First-principles data

According to DFT (PBEsol), pyrochlore Lu2V2O7 (Fd-3m) (under 6 GPa pressure) (remark: doubtful: the average over energy may be far from the value at the Fermi level itself, and can even change the other way) has a near-Fermi-level density of states (DOS, window half-width ≈ 0.4 eV) of 0.475 states/eV per atom.

According to r²SCAN0, CuCNS (P63mc) (-0.8% uniaxial strain along [1-100]) has a calculated E_gap of 3.90 eV. As measured, unstrained CuCNS (P63mc) has a band gap of 3.6 eV.

At the rev-vdW-DF2 level, rhombohedral ScSiTe3 (R-3) shows a conduction-band effective mass of 0.72 m_0.

According to DFT (PBEsol), LiLuS2 (R-3m) (-4.5% biaxial strain in the (0001) plane) has a volume of 17.5 Å³ per atom.

At the PET-OMAD-S (machine-learned potential) level, trigonal In2GaAlAs4 (P3m1) shows a c44 of 24.67 GPa, a VRH Poisson's ratio of 0.289, a theoretical Vickers hardness (Hv, empirical model) of 4.372 GPa, a longitudinal wave speed cL in a polycrystal of 4.375 km s⁻¹, a polycrystalline transverse sound velocity of 2.384 km s⁻¹ and a Debye temperature from elastic constants of 268.9 K.

According to DFT (PBEsol), monoclinic PdTe5 (C2/m) (+1% (001) biaxial strain) (remark: doubtful: it relaxed to a cell whose proportions differ from the given one's by over 8%) has a near-Fermi-level density of states (DOS, window half-width ≈ 0.2 eV) of 0.266 states/eV per atom, an E_strained − E_unstrained of 1.054 meV per atom and an average of the two in-plane principal stresses (tension taken as positive) of 0.685 GPa.

At the PET-MAD-S 1.6 (machine-learned potential) level, PtCu3 (P4/nmm) (+2.4% biaxial strain in the (001) plane, other dimensions held) shows an E_strained − E_unstrained of 14.96 meV per atom and an average of the two in-plane principal stresses (tension taken as positive) of 7.446 GPa.

At the MS1 level, ZrNb5C4 (P3m1) shows a calculated E_gap of 0.00 eV.

According to HSE06 hybrid DFT, Zr5Sn2C3 (R-3m) (on the lattice of Zr5Zn2C3) has a calculated E_gap of 0.00 eV.

According to B3PW91, 6H-SiC has a calculated E_gap of 3.42 eV. Experimentally, SiC (P63mc) has a band gap of 3.0 eV (6H, 300 K).

At the WC level, rhombohedral Al (R-3m) shows a near-Fermi-level density of states (DOS, window half-width ≈ 0.2 eV) of 0.404 states/eV per atom and a ⟨vF⟩ of 12.60 10⁵ m/s.

According to TM, trigonal Al3SbAs2 (P-3m1) (P3m1 chemical order, 17% hetero-pairs) has a calculated E_gap of 0.00 eV.